Simulation summary

At the PBEsol level, Au$_{5}$Cu$_{3}$Sn$_{8}$ in P2/m, no. 10 (-1% uniaxial strain along [001]) shows a lattice constant a of 7.485 Å, a lattice constant b of 4.224 Å, a lattice constant c of 10.52 Å, a density of 10.61 g/cm³, a mean distance to the nearest neighbour of 2.671 Å and a shortest distance from Au to its first shell of neighbours of 2.532 Å.
According to PBE, Sr3ZrTi2O9 in P4/mmm (+0.8% biaxial strain in the (001) plane) has a lattice constant a of 4.068 Å, a lattice constant c of 11.96 Å, a density of 4.982 g/cm³, a mean distance to the nearest neighbour of 2.148 Å, a shortest distance from O to its first shell of neighbours of 1.919 Å and a longest distance from O to its first shell of neighbours of 2.118 Å.
At the PBEsol level, GeO2 in C2/c shows a lattice constant a of 9.183 Å, a lattice constant b of 4.965 Å, a lattice constant c of 9.050 Å, a density of 3.688 g/cm³, a mean distance to the nearest neighbour of 1.737 Å and a β of the conventional cell of 114.0 °. Experiment gives GeO2 (rutile structure, P42/mnm) a density of 6.279 g/cm³ (298 K).
At the PBE+D3(BJ) level, ordered HfS$_{1.5}$Se$_{0.5}$ in P3m1, no. 156 (+3% biaxial strain in the (0001) plane) shows a lattice constant a of 3.741 Å, a lattice constant c of 11.51 Å, a density of 6.335 g/cm³, a mean distance to the nearest neighbour of 2.585 Å, a shortest distance from S to its first shell of neighbours of 2.556 Å and a longest distance from S to its first shell of neighbours of 2.571 Å.
At the PBE level, BaSnO$_{2}$ in P4mm, no. 99 (-1.5% biaxial strain in the (001) plane) (remark: doubtful) shows a lattice constant a of 4.209 Å and a lattice constant c of 4.420 Å.
According to PBE, KAg2AsO4 in I-42m has a lattice constant a of 5.991 Å, a lattice constant c of 7.209 Å, a density of 5.054 g/cm³ and a mean distance to the nearest neighbour of 2.051 Å. Experimentally, it has a = 5.903, c = 7.082 Å (293 K, diffraction).
At the rev-vdW-DF2 level, AlB$_{5}$As$_{6}$ in Pm, no. 6 (+1% biaxial strain in the (100) plane) shows a lattice constant a of 6.088 Å, a lattice constant b of 3.526 Å, a lattice constant c of 8.720 Å, a density of 4.706 g/cm³, a mean distance to the nearest neighbour of 2.120 Å and a shortest distance from As to its first shell of neighbours of 2.057 Å.
According to PBEsol, Mg4SSe3 in Pm (-2.4% uniaxial strain along [001]) has a lattice constant a of 6.729 Å, a lattice constant b of 4.216 Å, a lattice constant c of 7.053 Å, a density of 3.039 g/cm³, a mean distance to the nearest neighbour of 2.503 Å and a shortest distance from Se to its first shell of neighbours of 2.543 Å.